First-principles data

crystal; symmetry; case; theory; result; expt.
TaW6(010) slab; Fmmm, no. 69; 9.0 Å film; SevenNet-0 (machine-learned potential); surface energy 3.1 J/m²; -
orthorhombic SrCuO2(001) slab; -; 5.9 Å film; PBE+D3(BJ); surface energy 1.2 J/m²; -
Y2O3; R-3c; (0001) surface, 10.1 Å film; HSE; electron affinity 1.1 eV; Y2O3 (Ia-3): electron affinity = 1.84 eV
zirconium nitride (ZrN); -; slab model of the (10-10) surface, about 8 Å thick, with W for the outermost Zr; GGA-PBE; density of states within about 0.2 eV of the Fermi level 0.636 states/eV per atom; -
tantalum digermanide (TaGe2); -; slab model of the (0001) surface, about 9 Å thick, with Al for the outermost Ge; GGA-PBEsol; "mean distance to the nearest neighbour 2.636 Å; height between the outermost atoms 7.026 Å; distance from a replaced site to the nearest atom of the rest of the film 2.726 Å"; -
arsenic triselenide (As2Se3); R-3m, no. 166; 2D slab, 1 layer; PBE+D3(BJ); formation energy -0.1 eV per atom; -
Zr2CN(10-10) slab; R-3m, no. 166; 5.6 Å film; SevenNet-0 (machine-learned potential); surface energy 2.8 J/m²; -
TiTaCoAl3; Amm2; -; GGA-PBEsol; "lattice constant a 3.960 Å; lattice constant b 3.762 Å; lattice constant c 11.78 Å; density 6.980 g/cm³; mean distance to the nearest neighbour 2.666 Å; shortest distance between two atoms 2.645 Å"; -
tetragonal BiOCl; P4/nmm; sheet, 3 layers; PBEsol+D3(BJ); electron affinity 5.0 eV; -
RuO2; -; (100) film, about 9 Å thick; GGA-PBEsol; density of states within about 0.2 eV of the Fermi level 0.548 states/eV per atom; -
1T-hafnium diselenide; -; 2D slab, 3 layers; LDA; calculated band gap 0.2 eV; bulk HfSe2 (P-3m1): band gap = 1.1 eV
Sc3TiN4; Pm-3m, no. 221; lead replacing titanium (Pb(Ti)), 1 in 4; GGA-PBE; "lattice constant a 4.506 Å; mean distance from the doped site to its 6 nearest neighbours 2.490 Å; change in volume per atom 4.768 %"; -